{"formula": "trigonal In2AuNi", "sg": "P-3m1, #164", "xc": "r2SCAN meta-GGA", "mean atomic volume [Å³/atom]": 19.6}
{"formula": "theta-dinickel silicide", "xc": "AM05", "mean atomic volume [Å³/atom]": 10.6, "lab value": "volume 10.51 Å³/atom (diffraction)"}
{"formula": "orthorhombic Pd3Ba2", "sg": "Immm, #71", "xc": "BEEF-vdW", "mean atomic volume [Å³/atom]": 26.8}
{"formula": "tetragonal IrCrTa2", "sg": "P4/mmm, #123", "case": "16 GPa", "xc": "MACE-MPA-0 (machine-learned potential)", "mean atomic volume [Å³/atom]": 14.5}
{"formula": "Sn7Ge", "sg": "I-42m", "xc": "GFN1-xTB (tight binding)", "remark": "doubtful", "mean atomic volume [Å³/atom]": 21.4}
{"formula": "Sn3Ge3Pb2", "sg": "R3m", "xc": "DFT (PBEsol)", "mean atomic volume [Å³/atom]": 31.7}
{"formula": "orthorhombic CaO2 (calcium dioxide)", "sg": "Pna21, #33", "case": "ε_biax = -1% in the (001) plane", "xc": "r2SCAN meta-GGA", "mean atomic volume [Å³/atom]": 12.3}
{"formula": "Ba4SSe3", "sg": "P4/mmm", "xc": "DFT-LDA", "mean atomic volume [Å³/atom]": 33.3}
{"formula": "Zn2TiO4", "sg": "P-3m1", "xc": "HSE06 hybrid DFT", "mean atomic volume [Å³/atom]": 11.5, "lab value": "Zn2TiO4 (P4322): volume 10.81 Å³/atom (diffraction)"}
{"formula": "monoclinic ordered Si0.25Ge0.75N", "sg": "Pm, #6", "xc": "PET-OMat-S (machine-learned potential)", "mean atomic volume [Å³/atom]": 14.4}
{"formula": "monoclinic YInTe2", "sg": "Cm, #8", "xc": "HSE06 hybrid DFT", "mean atomic volume [Å³/atom]": 34.6}
{"formula": "hexagonal NiRu2Mo", "sg": "P-6m2, #187", "case": "4.5 GPa", "xc": "WC", "mean atomic volume [Å³/atom]": 13.1}
{"formula": "tetragonal ordered GaAs0.8Sb0.2", "sg": "I-4m2, #119", "xc": "GFN1-xTB (tight binding)", "mean atomic volume [Å³/atom]": 25.1}
{"formula": "trigonal ordered K0.5Na0.5CuSe", "sg": "P-3m1, #164", "xc": "HSE06 hybrid DFT", "mean atomic volume [Å³/atom]": 22.4}
{"formula": "monoclinic ordered In0.25Ga0.25Al0.5As0.5Sb0.5", "sg": "P2, #3", "xc": "DFT (PBEsol)", "mean atomic volume [Å³/atom]": 27.0}
{"formula": "La4Pt2CuAg5", "sg": "Fmm2", "xc": "r2SCAN meta-GGA", "mean atomic volume [Å³/atom]": 23.7}